Calculated properties

Ti2S [No. 164]
functional: DFT-LDA
density of states within about 0.2 eV of the Fermi level: 0.573 states/eV per atom
mean Fermi velocity: 2.275 10⁵ m/s

Sn6S [No. 163]
functional: PBE+D2
remark: doubtful: it includes the strain energy of another functional's geometry
energy of formation: -0.2 eV per atom

FeCoW2O8 [P2]
functional: DFT (PBE)
calculated band gap: 0.0 eV

Cu2GaAlO4 [No. 164], +2% biaxial strain in the (0001) plane, other dimensions held
functional: DFT (PBEsol)
remark: doubtful
hole mass (harmonic mean over directions): 3.748 m_e

BaSrCoF6 [No. 41]
functional: r2SCAN meta-GGA
net moment: 0.3 μB per atom

PbB2CGe [No. 46], at 9 GPa
functional: vdW-DF-cx
density of states within about 0.2 eV of the Fermi level: 0.126 states/eV per atom

Fe2Co3Ni3 [No. 69], -4.5% uniaxial strain along [010], other dimensions held
functional: DFT (PBEsol)
density of states within about 0.2 eV of the Fermi level: 0.875 states/eV per atom
spin polarisation near the Fermi level: -47.52 %
largest spin moment on one atom: 2.573 μB
energy relative to the unstrained cell: 22.02 meV/atom
uniaxial stress, positive in tension: -15.06 GPa

Zr4Al2CN [No. 162]
functional: BLYP
remark: doubtful: it includes the strain energy of another functional's geometry
energy of formation: -1.0 eV per atom

SnO2 [R32]
functional: DFT (PBE)
remark: without LO-TO splitting
top optical phonon: 811 cm⁻¹
observed: SnO2 (rutile (cassiterite), P42/mnm): highest zone-centre phonon 773 cm⁻¹ (Raman)

Li2FeCoP2 [P-4m2], +1% biaxial strain in the (001) plane
functional: CHGNet 0.3.0 (machine-learned potential)
volume: 13 Å³ per atom

PZT 50/50 [No. 123]
functional: DFT (PBE)
remark: doubtful: it includes the strain energy of another functional's geometry
energy of formation: -2.3 eV per atom

KAlSTe [No. 25]
functional: MACE-MPA-0 (machine-learned potential)
volume: 33 Å³ per atom